First-principles data

Q: What does LDA give for Br3 Ca4 I1 Si1 (#215)?
A: The reciprocal of the direction-averaged inverse hole effective mass is 0.404 m_0 and the highest Gamma-point phonon wavenumber of the calculated cell is 258.7 cm^-1.

Task: estimate the PBEsol result for W substituting for Hf in HfZr2N3 (P-6m2) (16.7% W).
Answer: DOS near EF (about ±0.4 eV) 0.276 states/eV per atom

Experimentally, HfS2 (P-3m1) has a bulk modulus of 31.9 GPa.
Task: estimate the PET-OMat-S+D3(BJ) (machine-learned potential) result for 1T-HfS2 (P-3m1).
Answer: incompressibility 42 GPa

Task: estimate the LAK result for a neutral Ag monovacancy in Ag1 O4 Re1 (#88) (24-site supercell, all Δμ = 0 relative to the elemental phases) (remark: doubtful: it includes the strain energy of another functional's geometry).
Answer: defect formation energy 2.58 eV

Task: estimate the PBE result for B substituting for C in Mo3C2P (R32) (1 in 8).
Answer: DOS near EF (about ±0.4 eV) 0.274 states/eV per atom

Task: estimate the PBEsol result for C2 K1 La1 O6 (100) (#31) (film thickness 10.2 Å).
Answer: ionization energy 5.85 eV

Q: What does PBE give for Al2 As2 Ga1 Sb1 (11-20) (#156) (film thickness 8.4 Å)?
A: The avg. NN distance rNN is 2.505 Å, the height difference between the highest and lowest nuclei in the film is 7.309 Å and the minimum interatomic distance is 2.463 Å.

Task: estimate the LDA result for Cu2Sb-type MnAlGe (100) (film thickness 5.8 Å).
Answer: net magnetization 0.85 μB/atom

Task: estimate the RPBE result for Ag1 Mg1 N1 (#62).
Answer: formation enthalpy 0.02 eV/atom

Task: estimate the PBE+D3(BJ) result for a 2D sheet of Nb1 Te4 W1 (#31) (number of layers: 4).
Answer: theoretical band gap 0.00 eV

Task: estimate the PBEsol result for the (11-20) surface of GaAl3N4 (P3m1) (4.7 Å film).
Answer: avg. NN distance rNN 1.835 Å, height difference between the highest and lowest nuclei in the film 3.259 Å and minimum interatomic distance 1.792 Å

As measured, FeTe2 (Pnnm) has a = 5.26 Å (ε, oP6, on the paper's own axes) and a density of 8.094 g/cm³ (frohbergite, X-ray).
Q: What does PBE give for marcasite FeTe2 (#58)?
A: The unit cell dimension a is 5.246 Å, the length of lattice vector b is 6.247 Å, the c lattice constant is 3.890 Å, the ρ_calc is 8.104 g/cm3, the avg. NN distance rNN is 2.554 Å and the minimum interatomic distance is 2.554 Å.

Q: What does PBEsol give for Ca1 Mg1 O6 Si2 (#148) (remark: doubtful)?
A: The reciprocal of the direction-averaged inverse hole effective mass is 4.790 m_0.

Experimentally, bulk YVO4 (I41/amd) has a band gap of 3.7 eV (phosphor host, Eu activated).
Q: What does PBE give for the (001) surface of scheelite-type YVO4 (I41/a) (5.7 Å film)?
A: The theoretical minimum vertical band gap is 3.088 eV.

Q: What does PBE give for the (100) surface of TiAl3-type Pd3In (I4/mmm) (4.1 Å film) (remark: doubtful: it includes the strain energy of another functional's geometry)?
A: The E_surf is 1.27 J m-2.

Q: What does r2SCAN give for Ge1 Li2 O6 Si1 Zn1 (#3) (remark: doubtful: it includes the strain energy of another functional's geometry)?
A: The enthalpy of mixing ΔH_mix from the P2 end members Li2ZnGe2O6 and Li2ZnSi2O6 is 6.522 meV per atom.

Experiment gives BaSnO3 (Pm-3m) a band gap of 2.95 eV (cubic perovskite, single crystal, optical transmission).
Task: estimate the SCAN result for perovskite BaSnO3.
Answer: theoretical largest gap near EF 0.834 eV and theoretical gap between the highest occupied and lowest unoccupied levels 0.834 eV

Q: What does PBE+D3(BJ) give for As substituting for Se in WTaS3Se (P3m1) (1 in 4) (remark: doubtful)?
A: The DOS near EF (about ±0.4 eV) is 0.492 states/eV per atom.

Q: What does PBE give for Al1 In1 N6 Sc4 (#12)?
A: The incompressibility is 196 GPa.

Task: estimate the revPBE+D3(BJ) result for a 2D sheet of ordered SbCl1.5I1.5 (#157) (1 monolayer) (remark: doubtful).
Answer: EA 4.11 eV

Task: estimate the PBE result for a 2D sheet of S4 Sn1 Ti1 (#12) (number of layers: 2) (remark: doubtful).
Answer: DOS near EF (about ±0.2 eV) 0.148 states/eV per atom

Q: What does vdW-DF2 give for a neutral Hf monovacancy in C1 Hf1 Mo1 (#62) (supercell of 24 atoms)?
A: The DOS near EF (about ±0.4 eV) is 0.602 states/eV per atom.

Q: What does rSCAN give for Na2 Te4 Zn3 (#215)?
A: The formation enthalpy is -0.57 eV/atom.

Task: estimate the PBE+D3(BJ) result for Cu1 La1 O1 Sb1 (101) (#129) (film thickness 7.6 Å).
Answer: workfunction 2.51 eV

Task: estimate the PBE result for La1 Ni1 Zn1 (#189).
Answer: cell volume per atom 20.1 Å³/atom

Task: estimate the r2SCAN result for Te replacing Sb in Na1 Sb1 Sn1 (#186) (1/8 substitution) (remark: doubtful).
Answer: substitutional energy -0.05 eV

Q: What does PBE give for β-Si3N4 (0001) (#176) (film thickness 5.8 Å)?
A: The ionization energy is 6.30 eV.

Task: estimate the PBEsol result for Ag1 Co1 (11-20) (#187) (film thickness 6.7 Å).
Answer: DOS near EF (about ±0.2 eV) 1.137 states/eV per atom, spin polarization P close to the Fermi level -76.64 % and largest atomic spin magnetic moment 1.774 μB

Task: estimate the PBEsol result for In1 N3 Si1 Zn1 (#9).
Answer: cell volume per atom 11.7 Å³/atom

Task: estimate the PBE result for Hg replacing Sb in a sheet of Sb2 Se3 (1/14 substitution) (remark: doubtful: it includes the strain energy of another functional's geometry).
Answer: substitutional energy 0.62 eV

As measured, Cs2TeCl6 (Fm-3m) has a = 10.467 Å (single crystal, 293 K, single-crystal X-ray diffraction) and a density of 3.51 g/cm³ (cubic).
Task: estimate the PBEsol result for vacancy-ordered double perovskite Cs2TeCl6.
Answer: unit cell dimension a 10.44 Å, ρ_calc 3.538 g/cm3, avg. NN distance rNN 2.800 Å and minimum interatomic distance 2.546 Å

Task: estimate the PBEsol result for Cs1 Ga1 Se3 (010) (#14) (film thickness 19.2 Å).
Answer: E_surf 0.11 J m-2